Computed values

DFT (PBEsol) run on Al3BP4 (R3m) finished: volume per atom = 18.2 Å3/atom
DFT-LDA run on InAu2Sb (No. 123), +0.5% strain applied along the [100] axis finished: volume per atom = 22.0 Å3/atom
rev-vdW-DF2 run on In3Se2S (No. 156), under an applied pressure of 3 GPa finished: volume per atom = 26.4 Å3/atom
DFT (PBEsol) run on CoNi2Sb8 (No. 2) finished: volume per atom = 21.7 Å3/atom
r2SCAN+D3(BJ) run on phenacite-type Zn2GeO4, -2% strain applied along the [0001] axis finished: volume per atom = 13.1 Å3/atom [expt.: unstrained Zn2GeO4 (R-3): volume = 13.41 Å³/atom (diffraction)]
r2SCAN meta-GGA run on Mg2Pt4B (No. 65), under an applied pressure of 12 GPa finished: volume per atom = 14.1 Å3/atom
SevenNet-l3i5 (machine-learned potential) run on HfTiMo2O10 (No. 2), +2.4% strain applied along the [001] axis finished: volume per atom = 16.7 Å3/atom
DFT (PBEsol) run on ZrTiFe2Ir2Ga2 (P-4m2) finished: volume per atom = 13.8 Å3/atom
PET-OMAD-S (machine-learned potential) run on V5Pd (No. 12), (001)-plane biaxial strain: -1.5% finished: volume per atom = 13.0 Å3/atom
DFT (PBEsol) run on PtNi2Si6 (I4/mmm) finished: volume per atom = 14.0 Å3/atom
r2SCAN meta-GGA run on CsEuTe2 (No. 194) finished: volume per atom = 42.6 Å3/atom
HSE06 hybrid DFT run on CaIrO3 (P6322), +1.5% biaxial strain in the (0001) plane finished: volume per atom = 13.8 Å3/atom [expt.: unstrained CaIrO3 (Cmcm): volume = 11.34 Å³/atom (diffraction)]
r2SCAN meta-GGA run on MgPbSnSe3 (No. 156) finished: volume per atom = 25.8 Å3/atom
r2SCAN meta-GGA run on TaAlW2Mo2 (I4/mmm) finished: volume per atom = 15.9 Å3/atom
HSE06 hybrid DFT run on Cu2CdSiSe3Te (No. 8) finished: volume per atom = 24.1 Å3/atom
DFT (PBEsol) run on Mg3Cu2Hg2P4 (No. 164) finished: volume per atom = 17.4 Å3/atom
r2SCAN meta-GGA run on In3Al2N4As (No. 44) finished: volume per atom = 15.4 Å3/atom
r2SCAN meta-GGA run on Cs4Li3AgTi2Te8 (No. 5), (001)-plane biaxial strain: -2% finished: volume per atom = 36.3 Å3/atom
HSE06 hybrid DFT run on MnGa2Al6 (No. 189), +2% strain applied along the [0001] axis finished: volume per atom = 15.7 Å3/atom
TM run on Mg2Ni3Si (R-3m), -2% uniaxial strain along [0001] finished: volume per atom = 12.7 Å3/atom
PET-OMAD-S (machine-learned potential) run on Sc3Ni2Ag (P4/mmm), +2.4% biaxial strain in the (100) plane finished: volume per atom = 16.9 Å3/atom
DFT (PBEsol) run on NbCu2CoAl2 (No. 51) finished: volume per atom = 12.9 Å3/atom
PET-OMAD-S (machine-learned potential) run on Ba2PbGe2O7 (No. 139), under an applied pressure of 10 GPa finished: volume per atom = 12.4 Å3/atom
r2SCAN meta-GGA run on Mg2SnS2Te (No. 139) finished: volume per atom = 23.6 Å3/atom
DFT (PBEsol) run on WTlF6 (No. 148) finished: volume per atom = 24.5 Å3/atom
DFT (PBEsol) run on EuAg2GeSi (No. 107) finished: volume per atom = 19.2 Å3/atom
MACE-MPA-0 (machine-learned potential) run on AcCd2BiO6 (R3), -1.2% biaxial strain in the (0001) plane finished: volume per atom = 15.7 Å3/atom
r2SCAN meta-GGA run on Nb3Si2 (P4/mbm) finished: volume per atom = 15.8 Å3/atom
r2SCAN+rVV10 run on Pb4Sb6S13 (No. 1), under an applied pressure of 0.5 GPa finished: volume per atom = 24.5 Å3/atom [expt.: Pb4Sb6S13 (P1) at ambient pressure: volume = 25.01 Å³/atom (diffraction)]
HSE06+D3 run on V2Se3SH2 (R3m) finished: volume per atom = 14.4 Å3/atom
PET-OMat-S (machine-learned potential) run on Mn3FeNi4 (No. 10) finished: volume per atom = 12.0 Å3/atom
r2SCAN meta-GGA run on Ti8NiCu3 (P4/mmm) finished: volume per atom = 15.0 Å3/atom